rhombohedral NaBiSn₂O₆ (space group No. 146) by r2SCAN => CBM effective mass 0.74 m₀
SrMgCu2Zn2 (space group P-3m1) by r2SCAN+SOC => atomic volume 19.4 Å³ per atom
rhombohedral NaLuBi₂O₆ (space group No. 146) by BLYP => heat of formation -1.83 eV/atom
rhombohedral Ga₃AlN₃Sb (space group No. 160) by PET-OMat-S (machine-learned potential) => heat of formation -0.09 eV/atom
trigonal Sn₃Ge₃Si₂ (space group No. 156) by r2SCAN => heat of formation 0.10 eV/atom
Ba2CuNiO4 (space group C2/m) by HSE06 => a 9.171 Å, b-axis lattice constant 5.830 Å, c-axis length 4.787 Å, crystal density 5.981 g/cm^3, average nearest-neighbor distance 2.096 Å, angle between the a and c axes of the conventional cell 90.74 °
hexagonal Mo₃AsP₂ (space group No. 187) by HSE06 => C33 515.7 GPa, C44 186.3 GPa, polycrystalline Poisson's ratio ν (Hill average) 0.242, longitudinal wave velocity of the polycrystalline aggregate 7.351 km/s, polycrystalline transverse sound velocity 4.290 km/s, Debye temperature derived from elastic moduli 579.5 K
triclinic AlGa₃Te₆ (space group No. 1) by rSCAN => orientationally averaged effective hole mass (harmonic average) 0.399 m₀
hexagonal Sr₂NiCuSb₂ (space group No. 187), (0001)-plane biaxial strain: +2.4% by MACE-MPA-0 (machine-learned potential) => strain-induced change in total energy 11.11 meV per atom, mean in-plane stress (negative in compression) 2.772 GPa
monoclinic SrTaP₂O₈ (space group No. 12), (001)-plane biaxial strain: -1% by r2SCAN (remark: without LO-TO splitting) => highest Γ-point phonon frequency 1203 cm^-1
rhombohedral Na₂PbSnCl₆ (space group No. 146) by PBEsol+D3 => Debye temperature derived from elastic moduli 136.7 K
triclinic ZnCdAs₂P₂ (space group No. 1) by LDA (remark: doubtful: it includes the strain energy of another functional's geometry) => mixing energy relative to CdAsP and ZnAsP in the I212121 structure -2.191 meV per atom
B2 PdCu (space group No. 221) by PBEsol => bulk resistivity at room temperature 4.4 μΩ cm; vs experiment: resistivity 5.48 μΩ cm (polycrystal, 295 K, resistometry)
tetragonal MnFe₂Pd₃ (space group No. 123) by PBEsol (remark: not the ground state) => atomic volume 13.5 Å³ per atom
cubic Li₆NO₅I (space group No. 216) by RPA@r2SCAN => heat of formation -1.50 eV/atom
hexagonal Fe₃Sn, -0.5% [11̄00] uniaxial strain by HSE12 => calculated energy band gap 0.00 eV
B2 CoGa (space group No. 221), -1% [001] uniaxial strain by PBEsol => atomic volume 11.6 Å³ per atom; vs experiment: unstrained CoGa (Pm-3m): volume 11.92 Å³/atom (diffraction)
trigonal RhPt₂Ga₂ (space group No. 164) by r2SCAN => minimum optical phonon frequency ω_min at the Γ point (imaginary modes negative) 95.38 cm^-1
tetragonal Sc₄ZrTiIn₆ (space group No. 139) by HISS => calculated energy band gap 0.00 eV
orthorhombic TaPd₂ (space group No. 71), -0.75% [001] uniaxial strain by HSE06 => atomic volume 15.5 Å³ per atom; vs experiment: unstrained TaPd2 (Immm): volume 15.36 Å³/atom (diffraction)
monoclinic Sr₃STe₂ (space group No. 12) by HSE03 => calculated energy band gap 2.26 eV
tetragonal Hf₅GaN₄ (space group No. 87), external pressure of 6 GPa by OFR2 => atomic volume 12.5 Å³ per atom
monoclinic CaP₄ (space group No. 14) by OFR2 => CBM effective mass 0.74 m₀
tetragonal Ti₂VBi (space group No. 123) by HSEsol+SOC => atomic volume 17.0 Å³ per atom
TlAuI2 (space group C2/m), +1% uniaxial strain along [001] by PBEsol => minimum optical phonon frequency ω_min at the Γ point (imaginary modes negative) 28.15 cm^-1, ε∞ (isotropic average) 6.440, isotropically averaged refractive index n(λ → ∞) 2.538
orthorhombic NaIn₂Br₃ (space group No. 71) by PBEsol (remark: without LO-TO splitting) => highest Γ-point phonon frequency 149 cm^-1
trigonal HfTi₂C₂N (space group No. 156) by vdW-DF3-opt2 => DOS within ~0.2 eV of EF 0.219 states/eV per atom
hexagonal LiBeP (space group No. 194) by DD-RSH-CAM => calculated energy band gap 2.19 eV
cubic SrPbFeBiO₆ (space group No. 216) by PBEsol (remark: not the ground state) => minimum optical phonon frequency ω_min at the Γ point (imaginary modes negative) -169.6 cm^-1
InGa3N4 (space group Amm2), +2% biaxial strain in the (001) plane by PET-OMAD-S (machine-learned potential) => strain-induced change in total energy 6.158 meV per atom, mean in-plane stress (negative in compression) 3.870 GPa
Mg5STe4 (space group I-4) by HSE06 => CBM effective mass 0.19 m₀
trigonal SrCa₂O₃ (space group No. 164) by r2SCAN (remark: without LO-TO splitting) => highest Γ-point phonon frequency 504 cm^-1